Calculated properties

HfTiO4 (P21/m) by PET-OMAD-S (machine-learned potential) => volume 18.3 Å3/atom
3C-SiC (F-43m) by GGA-PBEsol => volume 10.4 Å3/atom [expt.: volume 10.35 Å³/atom (diffraction)]
orthorhombic CuAl$_{5}$ (Amm2) by GGA-PBEsol => density of electronic states g(E) within roughly 0.2 eV on either side of the Fermi level 0.402 states/eV per atom
Pb$_{2}$SSe, atomically thin sheet, +0.5% biaxial strain in its plane by r²SCAN => CBM depth below vacuum 2.76 eV
rhombohedral Cu$_{2}$ClI (R$\bar{3}$m) by GGA-PBE (remark: doubtful) => density of electronic states g(E) within roughly 0.2 eV on either side of the Fermi level 0.078 states/eV per atom
sulphotsumoite (Bi$_{3}$Te$_{2}$S), -2.4% biaxial strain in the (0001) plane by PET-MAD-S 1.6+D3(BJ) (machine-learned potential) (remark: without LO-TO splitting) => highest optical phonon frequency at Γ 236 1/cm
matlockite PbFCl (P4/nmm) by revPBE+D3(BJ) => E$_{form}$ -1.96 eV/atom [expt.: formation enthalpy -534 kJ/mol (tetragonal)]
hexagonal InS (P6$_{3}$mc) by SCAN => volume 27.6 Å3/atom [expt.: InS (Pnnm): volume 23.29 Å³/atom (diffraction)]
Mg2SnGeN4 (Pc) by PET-MAD-S 1.6 (machine-learned potential) => B$_{0}$ 138 GPa
orthorhombic SrTi$_{2}$Mn$_{2}$O$_{9}$ (Pmmn) by PBE+U => E$_{form}$ -2.75 eV/atom
rhombohedral Ca$_{3}$La$_{3}$CdPb (R$\bar{3}$m) by GGA-PBEsol => volume 31.3 Å3/atom
trigonal GaScN$_{2}$ (P$\bar{3}$m1) by PET-OMAD-S (machine-learned potential) => ΔE vs. P3m1 order -1.420 meV per atom
BN (F-43m) by PBE+D4 => total (electronic + ionic) dielectric constant 6.9 [expt.: static permittivity 7.1 (zincblende)]
rhombohedral MgZnSi$_{2}$O$_{6}$ (R3) by GGA-PBEsol (remark: doubtful) => directional harmonic mean hole mass ⟨1/m$_{h}$*⟩⁻¹ 2.117 m_e
orthorhombic Ga$_{3}$PAs$_{2}$ (Imm2) by GGA-PBEsol => volume 21.8 Å3/atom
cubic Fe$_{21}$Pb$_{2}$Ge$_{6}$ (Fm$\bar{3}$m) by GGA-PBE => volume 14.0 Å3/atom
monoclinic MgCdZn$_{4}$O$_{6}$ (Cm) by SevenNet-l3i5+D3(BJ) (machine-learned potential) => E$_{form}$ -1.57 eV/atom
rhombohedral In$_{2}$Ga$_{2}$AsSb$_{3}$ (R3m) by PET-OMAD-S (machine-learned potential) (remark: without LO-TO splitting) => highest optical phonon frequency at Γ 237 1/cm
collinsite (Ca$_{2}$MgH$_{4}$P$_{2}$O$_{10}$), +1% biaxial strain in the (001) plane by GGA-PBEsol (remark: doubtful) => directional harmonic mean hole mass ⟨1/m$_{h}$*⟩⁻¹ 3.073 m_e
monoclinic In$_{4}$AlGaSe$_{3}$S$_{3}$ (Cm), +2% biaxial strain in the (001) plane by r²SCAN+D3(BJ) => directional harmonic mean hole mass ⟨1/m$_{h}$*⟩⁻¹ 0.400 m_e
Ba2TaZrO6 (P4/mmm) by MACE-MPA-0 (machine-learned potential) => volume 14.8 Å3/atom
Cu2GaAlO4 (P-3m1) by r²SCAN => conduction-band effective mass 0.57 m_e
In7NP3As3 (Imm2), +1.5% biaxial strain in the (001) plane, other dimensions held by GGA-PBEsol => calculated band-gap energy 0.00 eV
hexagonal AgAu$_{4}$In (P$\bar{6}$m2) by BLYP => E$_{form}$ -0.04 eV/atom